compound  symmetry  case  theory  atomic volume [Å³/atom]  lab value
PtNiSi2  Pmn21  -  PET-OMat-S (machine-learned potential)  14  -
orthorhombic ordered Ta₀.₅Nb₀.₅W₂  Cmme  2:2 superlattice  MACE-MPA-0 (machine-learned potential)  17  -
monoclinic Y₂AgRbF₈  P2/m  1:1 superlattice  DFT (LDA)  15  -
Sr2BiTaO6  Amm2  -  MACE-MPA-0 (machine-learned potential)  24  -
PbSiCSn  Pmn21  -  MACE-MPA-0 (machine-learned potential)  21  -
monoclinic MoZr₂HfC₂N₂  Pm  2:2 superlattice  optB88-vdW  12  -
trigonal MgLi  P3̄m1  2:2 superlattice  LAK  21  -
Al2PAs  P-4m2  -  DFT (PBEsol)  22  -
SnSi3  P3m1  -  DFT (PBEsol)  23  -
monoclinic PbCdK₂PSb  Pm  1:1 superlattice  DFT (PBE)  36  -
SnGe3S2Se2  Pm  -  rev-vdW-DF2  23  -
monoclinic HfCl₄  P2/c  -  r2SCAN+D3(BJ)  27  volume = 27.35 Å³/atom (diffraction)
SrPtAl  P-6m2  -  PET-OMat-S (machine-learned potential)  25  -
Ti2PI  P-6m2  -  PET-OMat-S (machine-learned potential)  19  -
rhombohedral W₃Nb  R3̄m  -  DFT (r2SCAN)  16  -
Ba2ZrTiO6  P4/mmm  2 + 2 superlattice  rigid-ion Morse (force field)  14  -
Ga4AsPSb2  P-4m2  1 + 1 superlattice  PBE+D3(BJ)  25  -
trigonal CoPd₃SeSTe₂  P3m1  1:1 superlattice  DFT (PBE)  19  -
orthorhombic WZrGe₂Si₂  Amm2  -  DFT (r2SCAN)  16  -
hexagonal TaSiC₂  P6₃mc  -  PET-OMAD-S (machine-learned potential)  12  -
rhombohedral AlLuYLaO₆  R3  1:1 superlattice  DFT (PBEsol)  13  -
MgZnHgTe3  Imm2  -  DFT (r2SCAN)  33  -
orthorhombic CoB  Cmcm  -  PET-OMat-S (machine-learned potential)  8  CoB (Pnma): volume = 7.86 Å³/atom (diffraction)
ZnPbHg2S2Te2  P3m1  3 + 3 superlattice  DFT (PBE)  32  -
bcc Ta  -  -  EAM (force field)  18  volume = 18.06 Å³/atom (diffraction)
SnGeSe2  Cm  -  DFT (PBEsol)  25  -
tetragonal Al₂Co₄TiTa  P4/mmm  2:2 superlattice  PET-OMat-S (machine-learned potential)  13  -
hexagonal MoNbSe₄  P6̄m2  -  PBE+D3(BJ)  20  -
triclinic ordered Hf₀.₅Zr₀.₅Cl₄  P1̄  2:2 superlattice  MACE-MPA-0+D3(BJ) (machine-learned potential)  28  -
TaWCN  Pmm2  -  DFT (r2SCAN)  11  -
orthorhombic Ni₃Pt₃Co₂  Pmmm  -  PET-OMat-S (machine-learned potential)  13  -
monoclinic NiPdGeSi  Pm  -  DFT (LDA)  14  -